{"formula": "B2 NiAl", "case": "at 4 GPa", "xc": "GGA-PBEsol", "a-axis lattice constant [Å]": 2.842, "density [g cm⁻³]": 6.200, "mean NN distance [Å]": 2.461, "minimum first-shell distance around Ni [Å]": 2.461, "maximum distance from Ni to its first-shell neighbors [Å]": 2.461, "dilatation ΔV/V [%]": -2.182, "measured": "NiAl (B2, Pm-3m) at ambient pressure: a = 2.88 Å (kappa-iii precipitate in cast nickel-aluminium bronze); NiAl (Pm-3m) at ambient pressure: density 5.86 g/cm³"}
{"formula": "MgCo₇O₈", "sg": "P3m1, No. 156", "case": "+0.75% uniaxial strain along [0001]", "xc": "GGA-PBE", "remark": "not the ground state", "a-axis lattice constant [Å]": 3.230, "cell parameter along the c axis [Å]": 21.02, "density [g cm⁻³]": 4.939, "mean NN distance [Å]": 1.969, "minimum first-shell distance around Co [Å]": 1.963, "maximum distance from Co to its first-shell neighbors [Å]": 2.004}
{"formula": "AgCu₅Sn₂", "sg": "Pm, No. 6", "xc": "GGA-PBEsol", "a-axis lattice constant [Å]": 4.870, "unit cell dimension b [Å]": 4.347, "cell parameter along the c axis [Å]": 5.533, "density [g cm⁻³]": 9.400, "mean NN distance [Å]": 2.636, "lattice angle β of the conventional cell [°]": 91.00}
{"formula": "NbVN₂", "sg": "Pmm2, No. 25", "xc": "GGA-PBEsol", "a-axis lattice constant [Å]": 2.842, "unit cell dimension b [Å]": 5.491, "cell parameter along the c axis [Å]": 9.805, "density [g cm⁻³]": 7.460, "mean NN distance [Å]": 2.101, "minimum first-shell distance around Nb [Å]": 2.134}
{"formula": "TiW₂NbSi₄", "sg": "Pmm2, No. 25", "case": "+1.6% uniaxial strain along [100]", "xc": "GGA-PBE", "a-axis lattice constant [Å]": 3.064, "unit cell dimension b [Å]": 7.728, "cell parameter along the c axis [Å]": 5.186, "density [g cm⁻³]": 8.394, "mean NN distance [Å]": 2.580, "minimum first-shell distance around Si [Å]": 2.552}
{"formula": "LaAsTe₃", "sg": "P2₁/m, No. 11", "xc": "GGA-PBE", "a-axis lattice constant [Å]": 6.036, "unit cell dimension b [Å]": 7.298, "cell parameter along the c axis [Å]": 7.284, "density [g cm⁻³]": 6.348, "mean NN distance [Å]": 2.769, "lattice angle β of the conventional cell [°]": 103.4}
{"formula": "HfTi2VO8", "sg": "P2", "xc": "GGA-PBEsol", "a-axis lattice constant [Å]": 4.610, "unit cell dimension b [Å]": 5.511, "cell parameter along the c axis [Å]": 4.957, "density [g cm⁻³]": 5.977, "mean NN distance [Å]": 1.877, "lattice angle β of the conventional cell [°]": 91.57}
{"formula": "LiAgSn₂", "sg": "P-3m1, No. 164", "case": "at 1 GPa", "xc": "GGA-PBE", "a-axis lattice constant [Å]": 4.408, "cell parameter along the c axis [Å]": 5.370, "density [g cm⁻³]": 6.474, "mean NN distance [Å]": 2.757, "minimum first-shell distance around Ag [Å]": 2.685, "maximum distance from Ag to its first-shell neighbors [Å]": 2.828}
{"formula": "TiMoSe₄", "sg": "P-6m2, No. 187", "case": "at 6 GPa", "xc": "rev-vdW-DF2", "a-axis lattice constant [Å]": 3.311, "cell parameter along the c axis [Å]": 12.06, "density [g cm⁻³]": 6.667, "mean NN distance [Å]": 2.522}
{"formula": "Ba₃ZrTi₂O₉", "sg": "P4mm, No. 99", "case": "+0.75% biaxial strain in the (001) plane", "xc": "GGA-PBEsol", "a-axis lattice constant [Å]": 4.084, "cell parameter along the c axis [Å]": 12.04, "density [g cm⁻³]": 6.146, "mean NN distance [Å]": 2.160, "minimum first-shell distance around O [Å]": 1.915, "maximum distance from O to its first-shell neighbors [Å]": 2.113}
{"formula": "ErNbO₄", "sg": "I-4m2, No. 119", "case": "-1% biaxial strain in the (001) plane", "xc": "GGA-PBEsol", "a-axis lattice constant [Å]": 3.953, "cell parameter along the c axis [Å]": 10.96, "density [g cm⁻³]": 6.290, "mean NN distance [Å]": 2.001, "minimum first-shell distance around Nb [Å]": 1.963, "maximum distance from Nb to its first-shell neighbors [Å]": 1.999}
{"formula": "TbFe₃Si₂", "sg": "P6/mmm, No. 191", "xc": "GGA-PBE", "a-axis lattice constant [Å]": 5.146, "cell parameter along the c axis [Å]": 3.716}
{"formula": "RhCu2Al6", "sg": "C2/m", "case": "at 5 GPa", "xc": "r²SCAN", "a-axis lattice constant [Å]": 8.001, "unit cell dimension b [Å]": 5.813, "cell parameter along the c axis [Å]": 6.464, "density [g cm⁻³]": 4.645, "mean NN distance [Å]": 2.455, "minimum first-shell distance around Rh [Å]": 2.473}
{"formula": "Cd₅SSe₂Te₂", "sg": "R3m, No. 160", "case": "-1.5% biaxial strain in the (0001) plane", "xc": "GGA-PBE", "a-axis lattice constant [Å]": 4.399, "cell parameter along the c axis [Å]": 55.42, "density [g cm⁻³]": 5.403, "mean NN distance [Å]": 2.675, "minimum first-shell distance around Se [Å]": 2.668, "maximum distance from Se to its first-shell neighbors [Å]": 2.693}
{"formula": "MnCoNi₂", "sg": "Pmmm, No. 47", "case": "-3% uniaxial strain along [001]", "xc": "GGA-PBE", "a-axis lattice constant [Å]": 2.504, "unit cell dimension b [Å]": 3.614, "cell parameter along the c axis [Å]": 4.887, "density [g cm⁻³]": 8.682, "mean NN distance [Å]": 2.419, "minimum first-shell distance around Co [Å]": 2.443}
{"formula": "TiBiSc₂O₆", "sg": "R32, No. 155", "case": "at 2 GPa", "xc": "GGA-PBE", "a-axis lattice constant [Å]": 5.593, "cell parameter along the c axis [Å]": 13.99, "density [g cm⁻³]": 5.820, "mean NN distance [Å]": 2.003, "minimum first-shell distance around Ti [Å]": 1.861, "maximum distance from Ti to its first-shell neighbors [Å]": 1.861}
{"formula": "BaTeSe", "sg": "Fmmm, No. 69", "xc": "GGA-PBEsol", "a-axis lattice constant [Å]": 8.787, "unit cell dimension b [Å]": 9.573, "cell parameter along the c axis [Å]": 9.742, "density [g cm⁻³]": 5.575, "mean NN distance [Å]": 2.879, "minimum first-shell distance around Te [Å]": 2.758}
{"formula": "ZrPt₃Si₃Ge", "sg": "Pm, No. 6", "case": "+2% biaxial strain in the (001) plane", "xc": "GGA-PBEsol", "a-axis lattice constant [Å]": 5.770, "unit cell dimension b [Å]": 3.903, "cell parameter along the c axis [Å]": 5.790, "density [g cm⁻³]": 10.82, "mean NN distance [Å]": 2.500, "minimum first-shell distance around Zr [Å]": 2.669}
{"formula": "GaB₃As₂Sb₂", "sg": "P3m1, No. 156", "case": "-1.6% uniaxial strain along [0001]", "xc": "GGA-PBEsol", "a-axis lattice constant [Å]": 3.680, "cell parameter along the c axis [Å]": 12.09, "density [g cm⁻³]": 5.804, "mean NN distance [Å]": 2.166, "minimum first-shell distance around As [Å]": 2.061, "maximum distance from As to its first-shell neighbors [Å]": 2.340}
{"formula": "Ce2HfO6", "sg": "P-3m1", "xc": "GGA-PBEsol", "a-axis lattice constant [Å]": 3.747, "cell parameter along the c axis [Å]": 9.058, "density [g cm⁻³]": 8.365, "mean NN distance [Å]": 2.229}
{"formula": "Ga₄AlPAs₄", "sg": "Cm, No. 8", "case": "+2.25% biaxial strain in the (001) plane", "xc": "GGA-PBEsol", "a-axis lattice constant [Å]": 13.47, "unit cell dimension b [Å]": 4.063, "cell parameter along the c axis [Å]": 9.720, "density [g cm⁻³]": 4.639, "mean NN distance [Å]": 2.433, "minimum first-shell distance around Al [Å]": 2.463}
{"formula": "D022 TiAl₃", "sg": "I4/mmm, No. 139", "case": "-1.5% biaxial strain in the (001) plane", "xc": "GGA-PBEsol", "a-axis lattice constant [Å]": 3.763, "cell parameter along the c axis [Å]": 8.607, "density [g cm⁻³]": 3.509, "mean NN distance [Å]": 2.661, "minimum first-shell distance around Al [Å]": 2.661, "maximum distance from Al to its first-shell neighbors [Å]": 2.858, "measured": "unstrained TiAl3 (D022, I4/mmm): a = 3.83, c = 8.57 Å; unstrained TiAl3 (I4/mmm): density 3.35 g/cm³"}
{"formula": "ZrTi₃Si₃Ge", "sg": "Pm, No. 6", "case": "-0.8% biaxial strain in the (001) plane", "xc": "GGA-PBEsol", "a-axis lattice constant [Å]": 5.041, "unit cell dimension b [Å]": 3.656, "cell parameter along the c axis [Å]": 6.684, "density [g cm⁻³]": 5.280, "mean NN distance [Å]": 2.510, "minimum first-shell distance around Zr [Å]": 2.602}
{"formula": "D019 YAl3", "sg": "P63/mmc", "case": "-2.4% biaxial strain in the (0001) plane", "xc": "GGA-PBEsol", "a-axis lattice constant [Å]": 6.081, "cell parameter along the c axis [Å]": 4.641, "density [g cm⁻³]": 3.796, "mean NN distance [Å]": 2.814, "minimum first-shell distance around Al [Å]": 2.747, "maximum distance from Al to its first-shell neighbors [Å]": 3.334, "measured": "unstrained YAl3 (P63/mmc): a = 6.276, c = 4.582 Å; unstrained YAl3 (phase not stated): density 3.613 g/cm³ (X-ray density)"}
{"formula": "Mo4Se5Te3", "sg": "Pm", "case": "-0.5% biaxial strain in the (001) plane", "xc": "PBE+D3(BJ)", "a-axis lattice constant [Å]": 5.779, "unit cell dimension b [Å]": 3.343, "cell parameter along the c axis [Å]": 13.26, "density [g cm⁻³]": 7.529, "mean NN distance [Å]": 2.572, "minimum first-shell distance around Mo [Å]": 2.522}
{"formula": "FeNiB", "sg": "Fmmm, No. 69", "case": "-1% biaxial strain in the (100) plane", "xc": "GGA-PBEsol", "a-axis lattice constant [Å]": 4.189, "unit cell dimension b [Å]": 6.899, "cell parameter along the c axis [Å]": 7.052, "density [g cm⁻³]": 8.170, "mean NN distance [Å]": 2.107, "minimum first-shell distance around Ni [Å]": 2.098}
{"formula": "YScGaN₃", "sg": "P3m1, No. 156", "xc": "GGA-PBE", "a-axis lattice constant [Å]": 3.268, "cell parameter along the c axis [Å]": 7.778, "density [g cm⁻³]": 5.670, "mean NN distance [Å]": 2.265}
{"formula": "ordered Ta₀.₂₅Nb₀.₇₅P", "sg": "Pmm2, No. 25", "case": "+2.4% biaxial strain in the (010) plane", "xc": "r²SCAN", "a-axis lattice constant [Å]": 3.411, "unit cell dimension b [Å]": 3.276, "cell parameter along the c axis [Å]": 11.70, "density [g cm⁻³]": 7.411, "mean NN distance [Å]": 2.555, "minimum first-shell distance around Ta [Å]": 2.545}
{"formula": "InGa₂Al₂Sb₅", "sg": "R3m, No. 160", "xc": "GGA-PBE", "a-axis lattice constant [Å]": 4.458, "cell parameter along the c axis [Å]": 54.66, "density [g cm⁻³]": 4.856, "mean NN distance [Å]": 2.708, "minimum first-shell distance around Al [Å]": 2.687, "maximum distance from Al to its first-shell neighbors [Å]": 2.718}
{"formula": "Ni₄InBi", "sg": "P-6m2, No. 187", "case": "at 8 GPa", "xc": "GGA-PBE", "a-axis lattice constant [Å]": 4.306, "cell parameter along the c axis [Å]": 5.249, "density [g cm⁻³]": 11.01, "mean NN distance [Å]": 2.506, "average distance from the Ni site to the atoms in its nearest-neighbour shell [Å]": 2.742}
{"formula": "In₃GaSe₃S", "sg": "P3m1, No. 156", "xc": "r2SCAN+D3(BJ)", "a-axis lattice constant [Å]": 3.912, "cell parameter along the c axis [Å]": 16.63, "density [g cm⁻³]": 5.147, "mean NN distance [Å]": 2.568, "minimum first-shell distance around In [Å]": 2.530, "maximum distance from In to its first-shell neighbors [Å]": 2.786}
{"formula": "C15 ScAl2", "sg": "Fd-3m", "case": "+1.5% uniaxial strain along [111]", "xc": "GGA-PBEsol", "a-axis lattice constant [Å]": 7.549, "density [g cm⁻³]": 3.055, "mean NN distance [Å]": 2.812, "minimum first-shell distance around Sc [Å]": 3.114, "maximum distance from Sc to its first-shell neighbors [Å]": 3.297, "average strain perpendicular to the loading direction [%]": -0.304, "measured": "unstrained ScAl2 (Cu2Mg type, Fd-3m): a = 7.58 Å; unstrained ScAl2 (Fd-3m): density 3.017 g/cm³ (X-ray density)"}